Calculated properties

According to HSEsol, V2Sn (No. 139) has an average volume per atom of 15.0 Å^3/atom.
According to DFT (r2SCAN), GaAlNP (Pmc21) (at 3 GPa) has an a-axis length of 3.485 Å, a unit-cell parameter b of 6.002 Å, a unit cell dimension c of 5.647 Å, a theoretical density of 3.985 g/cm3, an average nearest-neighbor distance ⟨dNN⟩ of 2.028 Å and a shortest Al–X distance (X in the first shell) of 1.886 Å.
At the hybrid DFT (HSE06) level, ScIrNiIn (No. 216) shows a DOS near EF (about ±0.2 eV) of 0.466 states/eV per atom, an average vF of 6.143 10⁵ m/s, a c11 of 134.9 GPa, a c12 of 169.1 GPa and a c44 of 86.45 GPa.
At the DFT (r2SCAN) level, orthorhombic Cu2GeSe3 (Imm2) (remark: without LO-TO splitting) shows an ω_max(Γ) of 270 cm-1.
According to hybrid DFT (HSE06), LuScSi2O7 (No. 5) has a computed E_gap of 6.71 eV.
At the DFT (PBEsol) level, Ge3Si (P3m1) (-1% biaxial strain in the (0001) plane) shows an average volume per atom of 21.6 Å^3/atom.
According to PET-MAD-S 1.6+D3(BJ) (machine-learned potential), In3Ga3Sb4As2 (P3m1) (remark: without LO-TO splitting) has an ω_max(Γ) of 232 cm-1.
According to DFT (r2SCAN), KBaAs (No. 216) has a largest normal-mode wavenumber at the simulation cell's Brillouin-zone center of 138.5 cm-1.
According to SevenNet-0 (machine-learned potential), potassium hexafluoroiodate (No. 148) (remark: doubtful) has a G_VRH of 3.65 GPa, a Young's modulus (Voigt–Reuss–Hill average) of 10.17 GPa, a c11 of 19.10 GPa, a c12 of 17.47 GPa, a c13 of 8.04 GPa and a c33 of 36.50 GPa.
According to r2SCAN+D3(BJ), vanadium pentafluoride (No. 9) (at 1.5 GPa) (remark: doubtful: two programs disagree under rVV10) has an average volume per atom of 12.7 Å^3/atom. Measurements on VF5 (Pnma) at ambient pressure find a volume of 14.16 Å³/atom (diffraction).
At the DFT (r2SCAN) level, LuMoO4Br (P-1) (+1.6% uniaxial strain along [001]) shows a computed E_gap of 2.36 eV.
At the revTPSS level, scheelite-type barium molybdate (No. 88) shows a computed lowest direct bandgap of 4.236 eV. When it is measured, the optical gap is 4.47 eV (scheelite, powder, ball-milled 30 min at 850 rpm, crystallite size 27 nm, UV-Vis absorption).